DFT results

Crystal	Space group	System	Method	Remark	Result	measured
tetragonal FeW$_{4}$	I4/m	-	DFT-r2SCAN	-	volume 15.2 Å³ per atom	-
trigonal Hg$_{2}$Mg$_{4}$STe$_{5}$	P3m1	pressurized to 3 GPa	TM	-	density of states within about 0.4 eV of the Fermi level 0.261 states/eV per atom	-
rhombohedral Al$_{4}$Pt$_{2}$Ti	R$\bar{3}$m	under biaxial strain of -0.75% in the (11$\bar{2}$0) plane	DFT-r2SCAN	-	calculated band gap 0.00 eV	-
cubic Au$_{2}$MnLi	Fm$\bar{3}$m	up-up-down-down magnetic structure	PBEsol+SOC	doubtful	energy relative to the parallel start 22.87 meV per Mn atom	-
hexagonal strontium chloride	P6$_{3}$/mmc	-	AM05	-	volume 24.1 Å³ per atom	SrCl2 (Fm-3m): volume = 28.23 Å³/atom (diffraction)
tetragonal dichromium boride	I4/mcm	pressurized to 4.5 GPa	DFT-HSE06	-	density of states within about 0.2 eV of the Fermi level 0.372 states/eV per atom	-
LiZrNO	Pmmn	-	DFT-PBEsol	-	mean electron effective mass 0.67 electron masses	-
trigonal IrKO$_{2}$	P$\bar{3}$m1	-	GAM	-	elastic Debye temperature 339.1 K	-
hexagonal ZrRbBr$_{3}$	P6$_{3}$/mmc	constrained to the RbTiBr$_{3}$ lattice	DFT (LDA)	-	density of states within about 0.2 eV of the Fermi level 0.508 states/eV per atom	-
cubic scandium dioxide	Fm$\bar{3}$m	-	vdW-DF2	-	formation energy -2.98 eV per atom	-
monoclinic CCl$_{3}$F$_{3}$Si	C2/m	pressurized to 3 GPa	BEEF-vdW	-	mean electron effective mass 2.10 electron masses	-
GeTiO3	P4mm	at 8 GPa	DFT-HSE06	-	volume 11.5 Å³ per atom	-
tetragonal Ru$_{8}$Ir	I4/mmm	-	DFT-r2SCAN	-	density 13.49 g/cm³; mean distance to the nearest neighbour 2.672 Å; lattice constant a 8.056 Å; lattice constant c 3.795 Å; mean distance from the Ru site to its 12 nearest neighbours 2.684 Å	-
Cs2PuCl6	P-3m1	-	DFT-PBEsol	-	volume 31.5 Å³ per atom	volume = 32.26 Å³/atom (diffraction)
Mg2MoO5	Cmcm	-	DFT-PBEsol	-	formation energy -2.36 eV per atom	-
BaLaKS3	Cmcm	-	MACE-MPA-0 (machine-learned potential)	without LO-TO splitting	highest zone-center phonon frequency 257 cm⁻¹	-
In5GaAl2N2P6	Cm	-1% uniaxial strain along [001]	DFT-PBEsol	-	energy relative to the unstrained cell 0.589 meV/atom; uniaxial stress, positive in tension -0.832 GPa	-
trigonal HgPbS$_{2}$	P3m1	pressurized to 2 GPa	DFT (LDA)	-	volume 27.3 Å³ per atom	-
delafossite ScCuO2	R-3m	+4.5% biaxial strain in the (0001) plane	DFT-HSE06	-	calculated smallest direct gap 3.669 eV; energy relative to the unstrained cell 35.38 meV/atom; mean in-plane stress, positive in tension 9.565 GPa	unstrained ScCuO2 (3-layer polytype, R-3m): optical gap = 3.88 eV (powder, UV-vis absorption spectra)
Ru2Co8Ni	C2/m	-	DFT-r2SCAN	-	formation energy 0.08 eV per atom	-
rhombohedral ordered Sn$_{0.0625}$Ge$_{0.875}$Si$_{0.0625}$	R3m	-	PET-MAD-S 1.6 (machine-learned potential)	-	formation energy 0.02 eV per atom	-
rhombohedral ZnPtSr$_{2}$	R3m	-	DFT-r2SCAN	-	calculated band gap 0.00 eV	-
tetragonal V$_{2}$BiRbO$_{6}$	I$\bar{4}$2m	-	DFT-HSE06	-	largest spin moment on one atom 1.158 μB	-
rhombohedral AlGa$_{4}$In$_{2}$Sb$_{7}$	R3m	-	PET-MAD-S 1.6 (machine-learned potential)	-	elastic constant C44 21.68 GPa; Poisson's ratio (Hill average) 0.271; Vickers hardness (empirical estimate) 3.752 GPa; longitudinal speed of sound in a polycrystal 3.841 km/s; transverse speed of sound in a polycrystal 2.154 km/s; elastic Debye temperature 227.8 K	-
alpha-nickel molybdate	-	(100) in-plane biaxial strain of +2.4%, no out-of-plane cell relaxation	BLYP	-	calculated band gap 1.15 eV	unstrained NiMoO4 (C2/m): band gap = 2.0 eV
trigonal Ni$_{2}$Co$_{3}$	P$\bar{3}$m1	-	DFT (LDA)	doubtful	net magnetic moment 0.14 μB per atom	Co0.6Ni0.4 (alloy, Fm-3m): saturation moment per atom = 1.33 μB
Cd4HgS3Te2	Cm	-	DFT-PBEsol	-	volume 28.3 Å³ per atom	-
tetragonal MgBe$_{4}$Te$_{5}$	I$\bar{4}$m2	-	DFT-PBEsol	without LO-TO splitting	highest zone-center phonon frequency 519 cm⁻¹	-
monoclinic Ta$_{2}$BaSb$_{2}$O$_{11}$	Cm	-	MS-B86bl	doubtful: it includes the strain energy of another functional's geometry	formation energy -2.02 eV per atom	-
trigonal Au$_{2}$SmLiP$_{2}$	P$\bar{3}$m1	-	DFT-PBEsol	-	volume 17.8 Å³ per atom	-
trigonal ScGaCu$_{2}$O$_{4}$	P$\bar{3}$m1	constrained to the Cu$_{2}$GaAlO$_{4}$ lattice	DFT-HSE06	-	calculated band gap 3.07 eV	-
monoclinic Mn$_{6}$S$_{4}$SeTe	Cm	under uniaxial strain of +1.5% in the [001] direction	SOGGA	not the ground state	density of states within about 0.4 eV of the Fermi level 0.425 states/eV per atom; spin polarisation near the Fermi level -62.13 %; largest spin moment on one atom 4.399 μB	-